Computed values

Crystal  Space group  Case  Method  Remark  Calculated E_gap [eV]  experiment
niobium ruthenium nitride NbRuN  No. 129  -  AM05  -  0.00  -
InAl2C  R-3m  -  HSE06  -  0.00  -
Sc-Ru-Cu-Sn compound ScRuCuSn  No. 216  -  HSE12s  -  0.00  -
aluminum bismuth sulfide AlBiS  No. 36  -  rev-vdW-DF2  -  0.00  -
C8H6N2S6  No. 14  at 0.5 GPa  DSH  -  1.54  -
Ge6Si5C3  No. 8  at 8 GPa  PBEsol  -  0.00  -
CI3F3Ge  C2/m  on the lattice of CI3F3Si  HSE06+D3(BJ)  -  2.60  -
cadmium gold antimonide CdAuSb  No. 186  on the lattice of MgAuSb  HSE03  -  0.00  -
cochromite (Cr2CoO4)  -  -  r2SCAN  not the ground state  1.63  band gap = 2.5 eV (single crystal, 10 K, optical conductivity onset from reflectivity)
TlYbS2  P63/mmc  -  HSE06  doubtful: two programs disagree under PBEsol; 4f levels left out  1.82  -
Ba3NiN2O  P4/mmm  -  r2SCAN+SOC  -  0.42  -
aluminum hafnium niobium oxide AlHf2NbO8  No. 119  -1.6% biaxial strain in the (001) plane  DD-RSH-CAM  -  5.19  -
francium sodium lithium selenide Fr2NaLiSe2  No. 115  -  HSE06  -  2.67  -
Zn3BeS3Se  No. 156  -  r2SCAN  -  3.08  -
lutetium bismuth oxide LuBiO4  No. 14  +0.5% uniaxial strain along [001]  PBEsol  -  0.67  -
BiLi2RbCs3As  No. 156  -  sX-LDA  doubtful: the gap is so narrow that the bands may be crossed or inverted  0.12  -